Computed values

Task: estimate the PBEsol result for V₂TiHfO₈ (Cm) (+1.2% (010) biaxial strain).
Answer: density of electronic states g(E) within roughly 0.4 eV on either side of the Fermi level 0.245 states/eV per atom, spin polarisation near the Fermi level 91.27 %, largest atomic spin magnetic moment 0.790 Bohr magnetons, E_strain 2.905 meV atom⁻¹ and direction-averaged in-plane stress σ_ip (positive for tension) 3.337 GPa

Q: What does r2SCAN give for MnPt₂Se₃ (P3̄m1)?
A: The density of electronic states g(E) within roughly 0.4 eV on either side of the Fermi level is 0.266 states/eV per atom, the spin polarisation near the Fermi level is -31.77 % and the largest atomic spin magnetic moment is 4.257 Bohr magnetons.

Task: estimate the PBE+D3(BJ) result for Ga₂Cu₉Au (P3m1) (+1.6% (0001) biaxial strain) (remark: doubtful).
Answer: density of electronic states g(E) within roughly 0.4 eV on either side of the Fermi level 0.323 states/eV per atom

Task: estimate the r2SCAN result for Co₄NbTi (R3̄m) ([11̄00], [0001] shear strain component = +0.75%).
Answer: density of electronic states g(E) within roughly 0.4 eV on either side of the Fermi level 1.328 states/eV per atom, E_strain 0.239 meV atom⁻¹ and shear stress 0.836 GPa

Q: What does LDA give for Ge₂InSbTe₅ (P3̄m1) (ordered P3̄m1 structure with 0% unlike-atom pairs)?
A: The density of electronic states g(E) within roughly 0.4 eV on either side of the Fermi level is 0.223 states/eV per atom and the ΔE vs. P3m1 order is -10.12 meV atom⁻¹.

Q: What does PBE give for L10 FePt (P4/mmm) (remark: not the ground state)?
A: The density of electronic states g(E) within roughly 0.4 eV on either side of the Fermi level is 0.978 states/eV per atom and the largest atomic spin magnetic moment is 2.992 Bohr magnetons.
Measurements on FePt (P4/mmm) find an ordered moment of 2.8 μB (for Fe, by neutron diffraction, on a bulk sample).

Q: What does AM05 give for Al₂GaAs₃ (Cmcm) (under an applied pressure of 6 GPa)?
A: The density of electronic states g(E) within roughly 0.4 eV on either side of the Fermi level is 0.388 states/eV per atom.

Q: What does GFN1-xTB (tight binding) give for TaW2MoSe8 (Pmm2) (-1% biaxial strain in the (010) plane)?
A: The density of electronic states g(E) within roughly 0.4 eV on either side of the Fermi level is 0.294 states/eV per atom, the E_strain is 2.236 meV atom⁻¹ and the direction-averaged in-plane stress σ_ip (positive for tension) is -1.925 GPa.

Task: estimate the PBE result for MoCrN₂ (P3m1) ([11̄00] axis strained uniaxially by -2%).
Answer: density of electronic states g(E) within roughly 0.4 eV on either side of the Fermi level 0.540 states/eV per atom, E_strain 5.273 meV atom⁻¹ and longitudinal stress in uniaxial tension (+) or compression (−) -9.450 GPa

Task: estimate the PBEsol result for Pd2Pb (P63/mmc).
Answer: density of electronic states g(E) within roughly 0.4 eV on either side of the Fermi level 0.702 states/eV per atom

Task: estimate the PBEsol result for GeFe₂O₄ (Fd3̄m).
Answer: density of electronic states g(E) within roughly 0.4 eV on either side of the Fermi level 0.451 states/eV per atom, spin polarisation near the Fermi level -98.67 % and largest atomic spin magnetic moment 3.396 Bohr magnetons
Experiment gives GeFe2O4 (Fd-3m) an ordered moment of 3 μB (for Fe, give or take 0.1, in a non-coplanar order with six propagation vectors, by neutron diffraction, on a single crystal).

Q: What does r2SCAN give for Nb₅N₆ (P6₃/mcm) (-1.5% (0001) biaxial strain)?
A: The density of electronic states g(E) within roughly 0.4 eV on either side of the Fermi level is 0.308 states/eV per atom, the E_strain is 10.02 meV atom⁻¹ and the direction-averaged in-plane stress σ_ip (positive for tension) is -9.564 GPa.

Q: What does r2SCAN give for Mo₂WNbS₈ (Cm) (under an applied pressure of 3 GPa) (remark: doubtful)?
A: The density of electronic states g(E) within roughly 0.4 eV on either side of the Fermi level is 0.226 states/eV per atom.

Task: estimate the PBE result for Pb₃Ba (R3̄m) ([0001], [112̄0] shear strain component = +0.75%).
Answer: density of electronic states g(E) within roughly 0.4 eV on either side of the Fermi level 0.538 states/eV per atom, E_strain 0.106 meV atom⁻¹ and shear stress 0.126 GPa

Task: estimate the PBE result for PtSi₅C₅Sn (P3m1) ([11̄00] axis strained uniaxially by +2.4%).
Answer: density of electronic states g(E) within roughly 0.4 eV on either side of the Fermi level 0.125 states/eV per atom

Task: estimate the PBEsol result for HfWTi2O8 (P-4m2) (+3% biaxial strain in the (110) plane, other dimensions held) (remark: doubtful).
Answer: density of electronic states g(E) within roughly 0.4 eV on either side of the Fermi level 0.457 states/eV per atom and spin polarisation near the Fermi level 53.77 %

Task: estimate the r2SCAN result for PtSb₂ (Pa3̄) (same cell size and shape as AuSb₂) (remark: doubtful).
Answer: density of electronic states g(E) within roughly 0.4 eV on either side of the Fermi level 0.188 states/eV per atom

Q: What does PBE+D3(BJ) give for GaAgSeTe (P3m1) (same cell size and shape as InGaSeTe)?
A: The density of electronic states g(E) within roughly 0.4 eV on either side of the Fermi level is 0.617 states/eV per atom.

Task: estimate the optB88-vdW result for AlCr₂Ti₂N₃ (P6₃mc) (biaxially strained by -4.5% in the (0001) plane, cell otherwise fixed).
Answer: density of electronic states g(E) within roughly 0.4 eV on either side of the Fermi level 0.624 states/eV per atom

Q: What does r2SCAN+rVV10 give for RuCu9Al2 (P-3m1) (at 10 GPa)?
A: The density of electronic states g(E) within roughly 0.4 eV on either side of the Fermi level is 0.435 states/eV per atom.

Task: estimate the vdW-DF-cx result for α-Nb₂C (Pnma) ([010] axis strained uniaxially by -0.8%).
Answer: density of electronic states g(E) within roughly 0.4 eV on either side of the Fermi level 0.440 states/eV per atom, E_strain 0.917 meV atom⁻¹ and longitudinal stress in uniaxial tension (+) or compression (−) -2.925 GPa

Task: estimate the PBE result for Pd₂SeS₃ (Pc).
Answer: density of electronic states g(E) within roughly 0.4 eV on either side of the Fermi level 0.193 states/eV per atom

Task: estimate the PBE result for InAl (Imma).
Answer: density of electronic states g(E) within roughly 0.4 eV on either side of the Fermi level 0.454 states/eV per atom

Q: What does r2SCAN give for SnMo₃Se₈ (P6̄m2) (same cell size and shape as Mo₃SnS₈)?
A: The density of electronic states g(E) within roughly 0.4 eV on either side of the Fermi level is 0.186 states/eV per atom.